First-principles data

LC-ωPBE predicts that NbAs<sub>2</sub> (niobium diarsenide) (C2/m) has a computed smallest direct gap of 2.703 eV. DFT-LDA gives Rb3VSeTe3 (R3m) (on the lattice of Rb3NbSeTe3) a computed smallest direct gap of 0.648 eV. GW (G0W0 from PBE) predicts that MgZrO<sub>3</sub> (magnesium zirconium trioxide) (P4mm) has a computed smallest direct gap of 3.812 eV. HSE gives Cu<sub>4</sub>ZnCdSi<sub>2</sub>S<sub>4</sub>Se<sub>4</sub> (P1) (uniaxial [010] strain of +1%, laterally clamped) a computed smallest direct gap of 1.947 eV. TPSS predicts that Zn<sub>4</sub>S<sub>2</sub>SeTe (P3m1) has a computed smallest direct gap of 0.469 eV. HSE predicts that hexagonal perovskite barium nickel trioxide (-2% biaxial strain parallel to (0001)) has a computed smallest direct gap of 3.226 eV and a mean in-plane stress σ<sub>∥</sub> (positive = tensile) of -4.957 GPa. HSE06@PBE gives cubic CsPbBr3 (Pm-3m) a computed smallest direct gap of 1.949 eV. SCAN+rVV10 predicts that NbOCl2 (C2/m) has a computed smallest direct gap of 0.987 eV. evGW0@r²SCAN predicts that ScNbO4 (Cmmm) (+1.6% uniaxial strain along [100], other dimensions held) has a computed smallest direct gap of 3.874 eV. In experiments on unstrained ScNbO4 (monoclinic wolframite-type, P2/c), the band gap is 4.8 eV (powder, UV-vis diffuse reflectance). DFT-LDA gives chalcopyrite zinc silicon diphosphide (I-42d) (+1.6% biaxial strain in (001), no Poisson relaxation) a computed smallest direct gap of 1.181 eV. Experiment gives unstrained ZnSiP2 (I-42d) a smallest direct gap of 2.96 eV (298 K). N12-SX predicts that In<sub>6</sub>Se<sub>5</sub>S (P3m1) has a computed smallest direct gap of 1.264 eV. HSE predicts that AlNbO<sub>4</sub> (aluminum orthoniobate) (P2<sub>1</sub>2<sub>1</sub>2) (-1% biaxial strain parallel to (100)) has a computed smallest direct gap of 4.099 eV. HSE predicts that NaAlSiS<sub>4</sub> (I-4) has a computed smallest direct gap of 5.186 eV. BLYP predicts that LiOH (anhydrous lithium hydroxide) (R3m) has a computed smallest direct gap of 4.800 eV. HSE gives MgCdS<sub>2</sub> (P4/mmm) (at 6 GPa) a computed smallest direct gap of 2.737 eV. GFN1-xTB (tight binding) gives Si<sub>2</sub>GeC<sub>3</sub> (Cm) (-1.6% biaxial strain parallel to (100)) a computed smallest direct gap of 2.476 eV.